Simulation summary

With r2SCAN, we obtain for MgLu$_{3}$H$_{6}$ (space group P$\bar{3}$m1, #164) a formation energy of -0.65 eV per atom. Calculations on AlSc$_{3}$O$_{6}$ (space group Ia$\bar{3}$, #206) with r2SCANh yield a formation energy of -3.70 eV per atom. With r2SCAN+rVV10, we obtain for K4CdBr6 (space group Im-3m) a formation energy of -1.68 eV per atom. Calculations on LiPO$_{3}$ (space group Aem2, #39) with r2SCAN0 yield a formation energy of -2.50 eV per atom. In experiments on LiPO3 (monoclinic, P2/c), the formation enthalpy is -1254.8 kJ/mol (298 K). Calculations on Mn$_{2}$SrO$_{4}$ (space group Ama2, #40) with PBE+U yield a formation energy of -2.29 eV per atom. With r2SCAN, we obtain for Pb$_{7}$In$_{2}$Li$_{2}$Cs$_{4}$ (space group C2, #5) a formation energy of -0.33 eV per atom. Calculations on CaNaC$_{9}$ (space group P$\bar{3}$m1, #164) with r2SCAN+rVV10 yield a formation energy of -0.04 eV per atom. With r2SCAN+rVV10, we obtain for InSb (space group Pa-3) a formation energy of -0.13 eV per atom. In experiments on InSb (F-43m), the formation enthalpy is -34.1 kJ/mol (298 K, tin solution calorimetry). Calculations on BaPtS (space group P213) with r2SCAN yield a formation energy of -1.26 eV per atom. With r2SCAN, we obtain for VUBa$_{2}$O$_{6}$ (space group Fm$\bar{3}$m, #225) a formation energy of -3.29 eV per atom. With r2SCAN+rVV10, we obtain for Ag3PSe4 (space group I-42m) a formation energy of -0.11 eV per atom. Calculations on Hf$_{3}$YN$_{4}$ (space group Cmmm, #65) with r2SCAN yield a formation energy of -1.91 eV per atom. With r2SCAN, we obtain for In$_{2}$AuLi (space group Cmcm, #63) a formation energy of -0.39 eV per atom. Calculations on AlGdO$_{3}$ perovskite (space group Pnma, #62) with HSE06 yield a formation energy of -3.40 eV per atom. Experiment gives it a formation enthalpy of -1785 kJ/mol, or -3.7001 eV/atom (perovskite, 298 K). Calculations on Ag$_{2}$K$_{2}$GeS$_{4}$ (space group Fddd, #70) with PBE yield a formation energy of -0.69 eV per atom. Calculations on Li$_{2}$BaO$_{4}$ (space group I$\bar{4}$2d, #122) with r2SCAN yield a formation energy of -1.62 eV per atom.